crystal	symmetry	case	functional	remark	result	observed
amorphous In-Ga-Zn-O (In:Ga:Zn = 4:2:3)	-	O atom (bonded to 2 In, 1 Ga and 1 Zn; 3.85 Å from the defect) at interstitial H (charge -1; as H on metal; nearest metals In at 1.9 Å, In at 1.9 Å, Zn at 3.5 Å, Zn at 3.5 Å and In at 3.6 Å)	HSE06 on r²SCAN geometries	such values missed their lab check; a learned potential made the glass; usually not the lowest form at this charge; includes a lasting rearrangement of the glass	C_Q (e²qQ/h) of ¹⁷O 1.91 MHz	-
rock-salt LuS	Fm-3m	-	GGA-PBEsol	-	lattice parameter a 5.308 Å	a = 5.32 Å (diffraction)
bond scission of adsorbed AlH3Cl that gives AlH3* and Cl* on ruthenium (0001)	-	-	rev-vdW-DF2	this method puts whole depositions too far uphill	reaction energy at infinite separation of the adsorbed species 0.31 eV	-
3C-GaP	-	Ru_Ga defect, net spin 2 μB at charge -1 and 3 μB at charge -2	HISS	the spin is unsure; such values missed their lab check	vertical transition energy for radiative electron capture, initial charge state -1 0.34 eV; vertical defect-to-conduction-band transition energy, initial charge -2 0.72 eV; vertical emission energy for radiative capture of a hole by the defect in charge state -2 1.82 eV; vertical absorption energy for exciting a valence band electron to the defect at charge -1 2.20 eV	-
gaseous MoF2⁻	-	sextet, anion of: molybdenum difluoride	ωB97X-D3(BJ)	a ground state's spin is unsure	zero-point vibrational energy (ZPVE) 0.068 eV	-
gas-phase reaction P(OEt)3 → P(OH)(OEt)2 + C2H4	-	-	PBE0-D3(BJ)	not checked against measurements	single-step barrier height in enthalpy at 298 K 242.3 kJ/mol; one-step activation entropy at 298 K and 1 bar -3 J/(mol K)	-
Si(111):Cl with one Cl on every top-layer Si atom, plus 6.9 adsorbed Cl per nm²	-	removal of one surface atom as SiCl4(g), 1.15 nm² cell	rev-vdW-DF2//r²SCAN+rVV10	not checked against measurements; a rebuilt layer, which a real surface needn't reach; an upper bound	energy of removal at the most favourable site found, using surface ligands where any are needed 0.84 eV	-
Al(C2H5)(CH3)* → Al(CH3)* + C2H5* on Al-terminated Al3Ta(110)	-	-	harmonic transition-state theory on RPBE//rev-vdW-DF2	-	decadic logarithm of the forward rate coefficient in s⁻¹ at 200 °C 11.2; decadic logarithm of the forward rate coefficient in s⁻¹ at 300 °C 11.4; decadic logarithm of the forward rate coefficient in s⁻¹ at 400 °C 11.6; log₁₀(k_−1/s⁻¹), reverse step, per site with θ = 1 for each reacting adsorbate, T = 300 °C 11.8	-
polar orthorhombic (Pca21) Hf0.5Zr0.5O2 with Y on 12.5% of the cation sites and compensating vacancies on 3.12% of the O sites	-	stress-free, one quasi-random Hf14Zr14Y4O62 cell, uniform polarization reversal with oxygen crossing the cation planes, through Pbcm	GGA-PBEsol	the same calculation in r2SCAN+rVV10 missed its lab check; real films switch at far lower fields	intrinsic coercive field for forward switching, from the steepest slope of the energy path 21.4 MV/cm; Ec,int from the path's maximum slope, backward direction 28.5 MV/cm	-
substitutional Cu (Ni site) at the (110) twin boundary of NiSi in the MnP structure	-	1.47 solute atoms per nm²	GGA-PBEsol	not checked against measurements	E_seg at the most stable site vs. the same site type in bulk NiSi (negative if bound) -0.25 eV	-
gas-phase dissociative electron attachment e⁻ + Mo(CO)4(PMe3) → Mo(CO)3(PMe3)⁻ + CO	-	-	PBE0-D3(BJ)//ωB97X-D3(BJ)	not checked against measurements	thermodynamic energy threshold E_thr at 0 K 0.74 eV	-
freestanding (001)-oriented tetragonal HfO2 (P42/nmc) thin film with a thickness of 8 cation layers	-	indexed on a 3.6 × 3.6 × 5.2 Å cell, with 2 H2O taken up on each face per 25 Å² cell	r²SCAN+rVV10	not checked against measurements; it may have no barrier to the lower form; sensitive to the arrangement of H; only metastable	abs. face-to-face vacuum-level offset 0.00 eV; ionization energy shift with respect to the bare film (referenced to the bulk band edge, average of both faces) -1.59 eV	-